First-principles data

Ta2Hf2GeSi (P4mm) by r²SCAN => formation energy -0.3 eV per atom
PtAl5 (P-3m1) by HSE06 => calculated band gap 0.0 eV
trigonal Ca₃N₂ (calcium nitride) (P-3m1, #164) by PET-MAD-S 1.6 (machine-learned potential) => volume 17 Å³ per atom
monoclinic Cd₃Hg₃Se₂Te₄ (Cm, #8), +1.2% uniaxial strain along [010] by r2SCAN+rVV10 => energy relative to the unstrained cell 0.543 meV/atom, uniaxial stress, positive in tension 0.442 GPa
paramontroseite vanadium dioxide (Pnma, #62), +1.8% shear strain between [001] and [100] by TPSS => calculated band gap 0.0 eV [measured: unstrained VO2 (monoclinic M1, P21/c): band gap = 0.7 eV (approximate, insulating phase below 68 C)]
tetragonal AgHg₂InSe₄ (I-42m, #121), -3% biaxial strain in the (001) plane, other dimensions held by SCAN+rVV10 => energy relative to the unstrained cell 20.01 meV/atom, mean in-plane stress, positive in tension -3.928 GPa
orthorhombic SrAu₂CuGe (Imm2, #44), on the lattice of SrAu2AgGe by BEEF-vdW => calculated band gap 0.0 eV
monoclinic TlCu₃S₂ (C2/m, #12) by LDA => volume 17 Å³ per atom
cubic AsCu₃ (Pm-3m, #221), at 3 GPa by LDA (remark: doubtful) => mean Fermi velocity 9.694 10⁵ m/s
tetragonal CsLiCdS₂ (I-4m2, #119) by TM => calculated smallest direct gap 2.392 eV
cubic V₃PdN (Pm-3m, #221) by PBEsol => Poisson's ratio (Hill average) 0.301, longitudinal speed of sound in a polycrystal 7.271 km/s, transverse speed of sound in a polycrystal 3.877 km/s, elastic Debye temperature 566.6 K
LaY2ZrO (P4/mmm) by PBEsol => resistivity times mean free path, ρλ (in the basal plane) 16.05 10⁻¹⁶ Ω m², resistivity times mean free path, ρλ (along c) 12.10 10⁻¹⁶ Ω m², Poisson's ratio (Hill average) 0.256, longitudinal speed of sound in a polycrystal 4.715 km/s, transverse speed of sound in a polycrystal 2.702 km/s, elastic Debye temperature 315.4 K
rhombohedral In₇P₂As₃Sb₂ (R3m, #160) by PET-OMAD-S+D3(BJ) (machine-learned potential) => shear modulus (Hill average) 22.51 GPa, Young's modulus (Hill average) 59.51 GPa, elastic constant C11 89.68 GPa, elastic constant C12 39.23 GPa, elastic constant C13 35.47 GPa, elastic constant C33 102.6 GPa
orthorhombic Ga₂S₃ (gallium(III) sulfide) (Imm2, #44), -0.5% biaxial strain in the (001) plane by B1WC => calculated smallest direct gap 2.672 eV [measured: unstrained Ga2S3 (Cc): band gap = 3.2 eV]
tetragonal Zr₂PdGe (P4/mmm, #123) by PBEsol (remark: without LO-TO splitting) => highest zone-center phonon frequency 220 cm⁻¹
monoclinic Mo₂WSe₆ (Cm, #8) by r2SCAN+D3(BJ) (remark: without LO-TO splitting) => highest zone-center phonon frequency 346 cm⁻¹
rhombohedral CsKNb₂O₆ (R3m, #160) by r2SCAN+D3(BJ)-ATM => calculated band gap 3.2 eV
monoclinic Zn₄Se₃Te (Cm, #8) by Stillinger-Weber (force field) => volume 24 Å³ per atom
tetragonal RuRhPt₂ (P4/mmm, #123) by LDA => volume 14 Å³ per atom
tetragonal KTlH₂Br₄ (I422, #97) by r2SCAN+SOC => mean electron effective mass 0.68 electron masses
Zr2AuC (P63/mmc) by TM => formation energy -0.7 eV per atom
Cd3HgZn2Te6 (Cm), +1% biaxial strain in the (100) plane by Stillinger-Weber (force field) => lowest optical phonon at the zone centre (negative if imaginary) 44.00 cm⁻¹
monoclinic Cu₂CdPbSTe₃ (Cm, #8), on the lattice of Cu2CdGeSTe3 by SevenNet-0 (machine-learned potential) => lowest optical phonon at the zone centre (negative if imaginary) 19.32 cm⁻¹
rhombohedral Mg₂HgZn₂Te₅ (R3m, #160), at 2 GPa by LDA => calculated smallest direct gap 0.850 eV
trigonal AlB₂P₃ (P3m1, #156), at 4 GPa by SOGGA => lowest optical phonon at the zone centre (negative if imaginary) 93.58 cm⁻¹
rhombohedral KAlSbH (R3m, #160), -1% biaxial strain in the (0001) plane by WC => energy relative to the unstrained cell 1.262 meV/atom, mean in-plane stress, positive in tension -0.875 GPa
alpha-SnS (Pnma) by r²SCAN => lattice constant a 11.34 Å, lattice constant b 3.955 Å, lattice constant c 4.555 Å, density 4.901 g/cm³, mean distance to the nearest neighbour 2.638 Å, shortest distance from Sn to its first shell of neighbours 2.638 Å [measured: a = 11.2, b = 3.987, c = 4.334 Å (diffraction, on the paper's own axes), density = 5.22 g/cm³ (orthorhombic, 298 K)]
TiCuAl4 (I4/mmm) by PBEsol => bulk modulus 83 GPa
delafossite CuAlO2 (R-3m), +0.5% biaxial strain in the (10-10) plane by PET-OMat-S (machine-learned potential) (remark: without LO-TO splitting) => highest zone-center phonon frequency 718 cm⁻¹ [measured: unstrained CuAlO2 (rhombohedral delafossite, R-3m): highest zone-centre phonon = 767.2 cm⁻¹ (Raman spectroscopy)]
beta-magnesium silver antimonide (P4/nmm, #129) by HSE06 (remark: without LO-TO splitting) => highest zone-center phonon frequency 211 cm⁻¹
tetragonal Rb₂MoF₄Br₂ (I4/mmm, #139) by r2SCAN+rVV10 (remark: doubtful) => hole mass (harmonic mean over directions) 2.223 m_e
triclinic LiS₈ (P-1, #2) by rVV10 => formation energy -0.3 eV per atom